Within r2SCAN, NaGd2Te3 (C2/m, no. 12) is found to have a bulk modulus of 43 GPa.

WC-type ZrSe was studied in PBEsol, where its bulk modulus equals 132 GPa.

Within r2SCAN, NiCr2S4 (C2/m, no. 12) is found to have a bulk modulus of 81 GPa.

Na3Pt7B2 (R-3m, no. 166) was studied in r2SCAN, where its bulk modulus equals 136 GPa.

Within r2SCAN, BaTa4O6 (P4/mmm, no. 123) is found to have a bulk modulus of 220 GPa.

IrVO5 (C2/c, no. 15) was studied in r²SCAN+U, where its bulk modulus equals 66 GPa.

Pb2TeS (R-3m) was studied in r2SCAN, where its bulk modulus equals 49 GPa.

Within r²SCAN+rVV10, ordered Sn0.25Si0.75Te (R3m, no. 160) is found to have a bulk modulus of 35 GPa.

Within r2SCAN, cubic Laves phase LuAl2 is found to have a bulk modulus of 91 GPa.

BaAg2SnSe4 (Ama2, no. 40) was studied in r2SCAN, where its bulk modulus equals 36 GPa.

Within r²SCAN+rVV10, KCu2VS4 (Ama2, no. 40) is found to have a bulk modulus of 31 GPa.

TiV2O4 (Fd-3m, no. 227) was studied in r²SCAN+U, where its bulk modulus equals 181 GPa.

Mo3Pd (Pm-3n, no. 223) was studied in r2SCAN, where its bulk modulus equals 261 GPa.

Zr4Zn2N (Fd-3m) was studied in r2SCAN, where its bulk modulus equals 136 GPa.

Within r²SCAN+U, CaV2(PO4)2F2 (C2, no. 5) is found to have a bulk modulus of 92 GPa.

Ca2W3O8 (Cm) was studied in r²SCAN+rVV10, where its bulk modulus equals 153 GPa.

Experiment gives BaMoO4 (I41/a) a bulk modulus of 56 GPa (scheelite, high-pressure synchrotron powder X-ray diffraction). scheelite-type barium molybdate was studied in r2SCAN, where its bulk modulus equals 63 GPa.

In experiments on TeO2 (tetragonal, P41212), the bulk modulus is 44.45 GPa (293 K, isothermal, Hill average from single-crystal constants, ultrasonic pulse). Within r²SCAN+rVV10, TeO2 (tellurium dioxide) (P212121, no. 19) is found to have a bulk modulus of 35 GPa.

double perovskite Ca2MnReO6 (P21/c) was studied in r²SCAN+U, where its bulk modulus equals 141 GPa.

LaCoSiN (P4/nmm, no. 129) was studied in r2SCAN, where its bulk modulus equals 157 GPa.

In experiments on BeF2 (amorphous), the bulk modulus is 19 GPa (adiabatic). alpha-quartz beryllium fluoride (P3121, no. 152) was studied in r2SCAN, where its bulk modulus equals 24 GPa.

Within r²SCAN+rVV10, Li2ZnSiTe4 (I-42m, no. 121) is found to have a bulk modulus of 34 GPa.

Cu2ZnSnTe2S2 (C2, no. 5) was studied in r²SCAN+rVV10, where its bulk modulus equals 66 GPa.

Mg2CoCr3S8 (R-3m) was studied in r2SCAN, where its bulk modulus equals 91 GPa.

Ti4CrBi2 (I4/mcm) was studied in r2SCAN, where its bulk modulus equals 72 GPa.

Within r2SCAN, Sr2Ca(BO3)2 (C2/m, no. 12) is found to have a bulk modulus of 99 GPa.

Within r²SCAN+rVV10, Zr3SiO8 (I-42m, no. 121) is found to have a bulk modulus of 233 GPa.

Within r²SCAN+rVV10, CaZn2Te3 (Cc) is found to have a bulk modulus of 36 GPa.

SrLaCuSi3 (Cmmm, no. 65) was studied in r2SCAN, where its bulk modulus equals 80 GPa.

Within r2SCAN, CrCo6Ga5 (P-3m1, no. 164) is found to have a bulk modulus of 189 GPa.

Within r2SCAN, Ti6Si2B (P-62m) is found to have a bulk modulus of 158 GPa.

Within r²SCAN+U, Mn3TeO6 (R-3) is found to have a bulk modulus of 130 GPa.